DFT results

2H-TaS2 (space group P63/mmc) | r2SCAN+rVV10 | cell volume per atom: 19.4 A^3/atom; vs expt.: volume = 19.18 Å³/atom (diffraction)
Sb2SiO5 (space group #36) | PBE | cell volume per atom: 14.1 A^3/atom
Ba3CdSn4O12 (space group #25) | PBEsol | cell volume per atom: 13.8 A^3/atom
ordered In0.4Ga0.6As (space group #5), uniaxially strained by -2.4% along [100] | PBE+D3 | cell volume per atom: 25.6 A^3/atom
Mo2S2SeTe (space group #156), -2.4% biaxial strain parallel to (0001) | LDA | cell volume per atom: 18.5 A^3/atom
Sr2ZrTiO6 (space group #123), pressure: 3 GPa | PBEsol | cell volume per atom: 12.8 A^3/atom
CaF2 (calcium fluoride) (space group #225) | PBE | cell volume per atom: 14.0 A^3/atom; vs expt.: volume = 13.59 Å³/atom (diffraction)
PtPb4 (space group P4/nbm), -2.25% biaxial strain in the (100) plane | SevenNet-0 (machine-learned potential) | cell volume per atom: 28.2 A^3/atom; vs expt.: unstrained PtPb4 (P4/nbm): volume = 26.55 Å³/atom (diffraction)
ferroelectric RDP | MACE-MPA-0 (machine-learned potential) | cell volume per atom: 13.9 A^3/atom; vs expt.: volume = 13.04 Å³/atom (diffraction)
Zr2InS3 (space group #164), pressure: 1.5 GPa | LDA | cell volume per atom: 19.7 A^3/atom
CaGe (space group #63) | PET-OMat-S (machine-learned potential) | cell volume per atom: 25.1 A^3/atom
In4ScAlN6 (space group #156), pressure: 10 GPa | LDA | cell volume per atom: 13.4 A^3/atom
ScGe2SbTe5 (space group P3m1) | rev-vdW-DF2 | cell volume per atom: 29.1 A^3/atom
CuPt-ordered Ga0.5Al0.5As (space group #160) | MACE-MPA-0 (machine-learned potential) | cell volume per atom: 23.5 A^3/atom
MnS2 (manganese disulfide) (space group #58), uniaxially strained by -0.75% along [100] | AM05 | cell volume per atom: 13.4 A^3/atom; vs expt.: unstrained MnS2 (Pa-3): volume = 18.76 Å³/atom (diffraction)
B2 RuTa (space group #221) | PBEsol | cell volume per atom: 15.5 A^3/atom; vs expt.: volume = 16.19 Å³/atom (diffraction)
Sr2SnTiO6 (space group P4/mmm), started as P4/mmm | r2SCAN | cell volume per atom: 12.7 A^3/atom
La2ScAlO6 (space group #148), -1.6% biaxial strain parallel to (0001) | SCAN | cell volume per atom: 11.8 A^3/atom
wurtzite InN (space group P63mc), +3% uniaxial strain along [0001] | vdW-DF-cx | cell volume per atom: 16.3 A^3/atom; vs expt.: unstrained InN (P63mc): volume = 15.39 Å³/atom (diffraction)
MgZrO3 (magnesium zirconate) (space group #8), -3.6% biaxial strain parallel to (001) | r2SCAN | cell volume per atom: 11.6 A^3/atom
InLiO (space group #111) | r2SCAN | cell volume per atom: 16.4 A^3/atom
FeSbO4 (iron(III) antimonate) (space group #22), +1.6% biaxial strain parallel to (100) | PBE | cell volume per atom: 13.1 A^3/atom
Y3NbO7 (space group Cmcm) | PBE | cell volume per atom: 13.3 A^3/atom
FeCoPtNi (space group Pmmm), -0.5% uniaxial strain along [010] | PET-OMat-S (machine-learned potential) | cell volume per atom: 12.4 A^3/atom